First-principles data

| Crystal | Space group | Case | experiment | Functional | Remark | Result |
|---|---|---|---|---|---|---|
| silicon monophosphide (SiP) | - | point defect As_Si in a sheet, 1 in 32 | - | r2SCAN+rVV10 | - | calculated widest gap near the Fermi level 1.414 eV; calculated gap between filled and empty levels 0.000 eV |
| monoclinic Al4In3N8Sc | #5 | point defect C_N (site 1 of 4), 1 in 16 | - | HLE16 | - | calculated widest gap near the Fermi level 1.158 eV; calculated gap between filled and empty levels 0.409 eV |
| trigonal CI2Y2 | #164 | neutral point defect V_Y, 45-atom cell | - | MGGAC | - | calculated widest gap near the Fermi level 0.596 eV; calculated gap between filled and empty levels 0.356 eV |
| orthorhombic CFNSSn | #62 | neutral point defect V_S, 40-atom cell | - | HSE12+SOC | - | calculated widest gap near the Fermi level 3.978 eV; calculated gap between filled and empty levels 3.978 eV |
| monoclinic Ge7Si5 | #6 | neutral point defect Si_Ge (site 7 of 7), 24-atom cell | - | r2SCANh | - | calculated widest gap near the Fermi level 1.150 eV; calculated gap between filled and empty levels 1.150 eV |
| Ba3InSe4Cl | I4/mcm | neutral In vacancy, 36-atom cell | - | HISS | - | calculated widest gap near the Fermi level 1.857 eV; calculated gap between filled and empty levels 1.857 eV; net spin moment of the cell 1 μB; largest spin moment on one atom 0.412 μB |
| tetragonal FrMnSb | #129 | point defect Ge_Sb, 1 in 8 | - | HSE06 | - | calculated widest gap near the Fermi level 0.455 eV; calculated gap between filled and empty levels 0.296 eV; net spin moment of the cell 1 μB; largest spin moment on one atom 4.609 μB |
| fergusonite lutetium orthoniobate | - | point defect As_O (4-fold site), 1 in 16 | - | HISS | - | calculated widest gap near the Fermi level 2.134 eV; calculated gap between filled and empty levels 2.134 eV; net spin moment of the cell 1 μB; largest spin moment on one atom 0.429 μB |
| reidite (zirconium(IV) silicate) | - | point defect Cd_Si, 1 in 8 | undoped ZrSiO4 (I41/amd): band gap 7.1 eV (estimate from synchrotron-excited luminescence spectra) | HSE06 | - | calculated widest gap near the Fermi level 4.627 eV; calculated gap between filled and empty levels 0.000 eV; net spin moment of the cell 2 μB; largest spin moment on one atom 0.257 μB |
| Zn3Ga2Ge3N8 | P-4 | neutral Ge vacancy (site 2 of 2), 32-atom cell | - | HSE06 | doubtful | calculated widest gap near the Fermi level 0.587 eV |
| cubic barium hexafluorostannate (BaSnF6) | #225 | neutral point defect Cu_i, 32-atom cell | - | HSE06+SOC | doubtful | calculated widest gap near the Fermi level 1.602 eV |
| MgHgSi2P4 | I-4 | - | - | HSE06 | - | calculated widest gap near the Fermi level 2.205 eV; calculated gap between filled and empty levels 2.205 eV |
| MgZn5S3Se3 | Cm | Al substituting for Zn (site 4 of 5), 1 in 15 | - | HSE06 | - | calculated widest gap near the Fermi level 2.892 eV; calculated gap between filled and empty levels 0.000 eV |
| orthorhombic Al2Se2SrTe2 | #66 | neutral point defect Se_Te, 28-atom cell | - | r²SCAN | - | calculated widest gap near the Fermi level 2.602 eV; calculated gap between filled and empty levels 2.602 eV |
| rhombohedral CdTe2Zn | #160 | neutral point defect Cd_Te (next to 3 Cd and 1 Zn), under -3% of biaxial strain in the (0001) plane ({111} on the underlying cubic axes), 28-atom cell | - | PBE0@PBE | - | calculated widest gap near the Fermi level 1.882 eV; calculated gap between filled and empty levels 1.882 eV |
| tetragonal As2In4PSb | #82 | - | - | HSE06 | - | calculated widest gap near the Fermi level 0.458 eV; calculated gap between filled and empty levels 0.458 eV |